Computed values

GGA-PBE run on rhombohedral bismuth ferrite, pressure: 2.5 GPa finished: largest spin moment on one atom = 3.677 μB [experiment: BiFeO3 (perovskite, R3c) at ambient pressure: ordered moment = 3.7 μB (for Fe, neutron diffraction)]
MACE-MPA-0+D3(BJ) (machine-learned potential) run on aluminum nitride, pressure: 10 GPa finished: shear modulus (Hill average) = 123.3 GPa, Young's modulus (Hill average) = 314.1 GPa, elastic constant C11 = 410.5 GPa, elastic constant C12 = 166.0 GPa, elastic constant C13 = 140.3 GPa, elastic constant C33 = 372.1 GPa [experiment: AlN (P63mc) at ambient pressure: shear modulus = 130.8 GPa, Young's modulus = 330 GPa (commercial ceramic), C12 = 148.5 GPa (single crystal, 300 K), C13 = 98.9 GPa (single crystal, 300 K); AlN (hexagonal, P63mc) at ambient pressure: C11 = 390 GPa (single crystal, extracted by fitting measured SAW data, surface acoustic wave velocities); AlN (wurtzite, P63mc) at ambient pressure: C33 = 395 GPa]
GGA-PBE run on InGa2P2As (space group Imm2) finished: theoretical band gap = 0.79 eV
SCAN run on Fe₂Pt₃Ni₃ (space group Pmm2, No. 25), under biaxial strain of +1.6% in the (001) plane finished: net moment = 1.29 μB per atom
LAK run on LiAg₂Al (space group Fm-3m, No. 225) finished: density of states within about 0.2 eV of the Fermi level = 0.273 states/eV per atom, mean Fermi velocity = 12.48 10⁵ m/s
SCAN run on Ga2Sb2S3Te3, sheet, on the lattice of Sc2Sb2S3Te3 finished: theoretical smallest direct gap = 0.405 eV
GGA-PBE run on ordered Si₀.₅Ge₀.₅ (space group Pm, No. 6), under biaxial strain of -1% in the (001) plane finished: lattice constant a = 6.787 Å, lattice constant b = 3.923 Å, lattice constant c = 13.04 Å, density = 3.854 g/cm³, mean distance to the nearest neighbour = 2.396 Å, shortest distance from Si to its first shell of neighbours = 2.369 Å
PET-OMat-S+D3(BJ) (machine-learned potential) run on ordered Zn₀.₅Cd₀.₅In₂Se₄ (space group C2, No. 5) finished: volume = 27.6 Å³ per atom
r²SCAN run on NaCl-type magnesium telluride finished: volume = 26.3 Å³ per atom [experiment: MgTe (P63mc): volume = 33.00 Å³/atom (diffraction)]
TPSS run on La2GeBr2, sheet finished: electron affinity = 4.30 eV
r²SCAN run on NbW2Mo2 (space group Cm) finished: lattice constant a = 13.12 Å, lattice constant b = 4.508 Å, lattice constant c = 2.762 Å, density = 13.39 g/cm³, mean distance to the nearest neighbour = 2.729 Å, β of the conventional cell = 98.02 °
PET-OMat-S (machine-learned potential) run on ordered Mg₀.₃₇₅Zn₀.₆₂₅S₀.₈₇₅Se₀.₁₂₅ (space group P3m1, No. 156), under biaxial strain of -2% in the (11-20) plane finished: volume = 21.2 Å³ per atom
GFN1-xTB (tight binding) run on ordered Ga₀.₇₅Al₀.₂₅As (space group P3m1, No. 156), [0001] axis strained uniaxially by +0.75% finished: lowest optical phonon at the zone centre (negative if imaginary) = 39.42 cm⁻¹
GLLB-SC run on Ga₄B₃P₇ (space group Cm, No. 8), [001] axis strained uniaxially by +1.5% finished: mean electron mass = 0.33 electron masses
vdW-DF-C09 run on MoReS₃Se (space group P3m1, No. 156) finished: net moment = 0.05 μB per atom
GGA-PBEsol run on CaCuSnO4 (space group I4mm), at 1.5 GPa finished: change in volume = -1.103 %
GGA-PBEsol run on ZrMoCoSi₂ (space group I-4m2, No. 119), under biaxial strain of -0.5% in the (001) plane finished: lattice constant a = 3.726 Å, lattice constant c = 10.67 Å, density = 6.779 g/cm³, mean distance to the nearest neighbour = 2.457 Å, shortest distance from Zr to its first shell of neighbours = 2.875 Å, longest distance from Zr to its first shell of neighbours = 3.253 Å
GGA-PBEsol run on gallium phosphide (space group R-3m, No. 166) finished: hole mass (harmonic mean over directions) = 0.218 m_e [experiment: GaP (F-43m): hole mass = 0.5 m_e (mean value)]
r²SCAN run on Ge₂SiC (space group Cm, No. 8), [001] axis strained uniaxially by +1.5% finished: theoretical band gap = 0.00 eV
GGA-PBE run on NaIn₃ (space group Pm-3m, No. 221), lattice fixed to that of NaPb₃ (remark: doubtful) finished: mean Fermi velocity = 10.02 10⁵ m/s
DFT-LDA run on Nb₃AsP₂ (space group Cm, No. 8), Cm ordered phase, 25% dissimilar pairs finished: density of states within about 0.4 eV of the Fermi level = 0.292 states/eV per atom
GGA-PBEsol run on cubic magnesium stannide finished: longitudinal speed of sound in a polycrystal = 4.748 km/s, transverse speed of sound in a polycrystal = 2.779 km/s, elastic Debye temperature = 311.9 K [experiment: Debye temperature = 340 K (from elastic constants, from measured elastic constants)]
revTPSS run on Co₄C₂AsCl (space group P-6m2, No. 187) finished: density of states within about 0.2 eV of the Fermi level = 0.420 states/eV per atom
DFT-LDA run on ordered In₀.₂₅Ga₀.₇₅Te (space group P3m1, No. 156) finished: density of states within about 0.2 eV of the Fermi level = 0.021 states/eV per atom
SevenNet-l3i5 (machine-learned potential) run on titanium monoselenide (space group P6₃/mmc, No. 194), +2.4% (0001) biaxial strain, out-of-plane dimension fixed (remark: without LO-TO splitting) finished: top optical phonon = 177 cm⁻¹
GGA-PBE run on Cs₂PbGeBr₆ (space group P4/mmm, No. 123) finished: theoretical smallest direct gap = 1.038 eV
DFT-LDA run on SnSb₇ (space group R3m, No. 160), [11-20] axis strained uniaxially by +0.5% finished: density of states within about 0.2 eV of the Fermi level = 0.327 states/eV per atom, energy relative to the unstrained cell = 0.118 meV/atom, uniaxial stress, positive in tension = 0.288 GPa
GGA-PBEsol run on Lu₂C₂O₇ (space group C2/m, No. 12) finished: lowest optical phonon at the zone centre (negative if imaginary) = -328.3 cm⁻¹
GGA-PBE run on MnSb2Se2Te2, sheet finished: net moment = 0.71 μB per atom
LDA (VWN) run on TaRu₃ (space group Pm-3m, No. 221) finished: density of states within about 0.2 eV of the Fermi level = 1.127 states/eV per atom, mean Fermi velocity = 4.796 10⁵ m/s
MACE-MPA-0 (machine-learned potential) run on B1 cadmium selenide finished: volume = 23.7 Å³ per atom [experiment: CdSe (P63mc): volume = 28.05 Å³/atom (diffraction)]
GGA-PBEsol run on manganese(II) sulfide (space group R-3m, No. 166) finished: theoretical band gap = 0.35 eV